At the r²SCAN+rVV10 level, the (100) surface of CsCaMnCl6 in C2 (10.4 Å film) shows a net magnetic moment μ of 0.4 μ_B/atom.
At the r2SCAN meta-GGA level, BaGa2Ge2 in Cmcm shows a density of states within about 0.4 eV of the Fermi energy of 0.146 states/eV per atom.
At the DFT (PBEsol) level, neutral V_Pt (next to 4 Fe and 8 Ni) in Fe₃Pt₄Ni₅ intermetallic in P-4m2 (48-atom simulation cell, with respect to the elemental phases) shows an energy of formation of 2.4 eV.
According to r²SCAN+rVV10, a neutral Sc vacancy in ScHfAg4 in P4/mmm (24-atom cell, from the pure elements) (remark: doubtful: it includes the strain energy of another functional's geometry) has an energy of formation of 2.8 eV.
According to DFT-LDA, a free-standing 2D crystal of Y₂O₂BrI in P4mm (layer count 1) (remark: doubtful) has an ionization energy of 6.3 eV.
At the HSE06 hybrid DFT level, NbSeI(001) in F-43m (t_film = 10.7 Å) (remark: doubtful: it includes the strain energy of another functional's geometry) shows a surface energy of 0.0 J m-2.
According to HISS, a (11-20)-oriented surface of BaSrTe₂ (barium strontium telluride) in R3m (t_film = 11.7 Å) has an EA of 2.0 eV.
At the SCAN+rVV10 level, rutile molybdenum dioxide(110) in P4₂/mnm (t_film = 13.9 Å) shows a density of states within about 0.2 eV of the Fermi energy of 0.426 states/eV per atom.
According to AM05, Pt2NiTe6 in P-31m has an E_f of -0.2 eV/atom.
According to HSE06 hybrid DFT, the (010) surface of Y2BiSbO8 in Cmmm (10.8 Å film) has a surface energy of 0.7 J m-2.
At the r2SCAN meta-GGA level, a (100)-oriented surface of BeCu₂Br₄ (beryllium copper bromide) in I-42m (t_film = 5.6 Å) shows an ionization energy of 5.8 eV.
According to r2SCAN meta-GGA, neutral Hᵢ in BaGa₃Al₄ intermetallic in P4/mmm (32-atom supercell) has a displacement d_max of the most displaced host atom of 0.221 Å.
At the r2SCAN meta-GGA level, Co₃In intermetallic in Pm-3m shows a density of states within about 0.4 eV of the Fermi energy of 1.171 states/eV per atom, a spin polarization P close to the Fermi level of -72.36 % and a maximum local spin moment of 1.786 Bohr magnetons.
At the r²SCAN+SOC level, a (100)-oriented surface of Fe₅Ga intermetallic in C2/m (t_film = 3.4 Å) shows a calculated electronic band gap of 0.0 eV.
According to r2SCAN meta-GGA, neutral V_Na (site 1 of 2) in Na₃MoCl₆ (sodium hexachloromolybdate(III)) in P-31c (40-atom supercell) has a mean outward displacement of first-shell atoms from the defect site of -0.002 Å and a displacement d_max of the most displaced host atom of 0.093 Å.
According to HSE06 hybrid DFT, S_O (next to 1 W) in monoclinic magnesium tungstate (1 out of 16) has a calculated max. energy gap near E_F of 3.481 eV and a calculated gap between the highest occupied and lowest unoccupied levels of 3.481 eV. When MgWO4 (P2/c) is measured, the optical gap is 4.17 eV (at an unstated temperature, by ultraviolet–visible spectroscopy, on a sample made by solid-state reaction).
According to r2SCAN meta-GGA, neutral La_Ga in LaScGa₂ intermetallic in P4/mmm (32-atom simulation cell, with respect to the elemental phases) has an energy of formation of 1.9 eV.
At the r2SCAN meta-GGA level, Se_S (next to 2 Au) in LaAuS₂ (lanthanum gold sulfide) in Pc (1 out of 16) shows a calculated max. energy gap near E_F of 2.009 eV and a calculated gap between the highest occupied and lowest unoccupied levels of 2.009 eV.
According to vdW-DF3-opt2, the (110) surface of Cs2KRhF6 in Fm-3m (9.6 Å film) (remark: doubtful: it includes the strain energy of another functional's geometry) has a surface energy of 0.5 J m-2.
At the vdW-DF-cx level, P substituting for O (5-fold site) in Li3TaO4 in P2/c (1 in 16) (remark: doubtful) shows a total spin moment m_s of the cell of 0.110 Bohr magnetons and a maximum local spin moment of 0.062 Bohr magnetons.
At the r2SCAN meta-GGA level, a (11-20)-oriented surface of NiAg₂Al₅ intermetallic in R3m (t_film = 7.1 Å) (remark: doubtful: the cells may differ in a second way, such as a distortion that only some of them made, so their differences needn't come from the stated change) shows a density of states within about 0.2 eV of the Fermi energy of 0.536 states/eV per atom.
At the HSE06 hybrid DFT level, Cr_Mo in MoN₂ (molybdenum dinitride) in P-6m2 (1 out of 12) shows a calculated max. energy gap near E_F of 1.042 eV and a calculated gap between the highest occupied and lowest unoccupied levels of 1.042 eV.
According to PET-OMAD-S (machine-learned potential), RbNbI₂Cl₄ in P-1 has a Debye temperature from elastic constants of 100.0 K.
At the PBEsol+SOC level, a (001) surface slab of Ti₂Co intermetallic (~10 Å thick ({100} of the parent cubic lattice), outermost Ti replaced by V) shows an electron work function of 3.8 eV.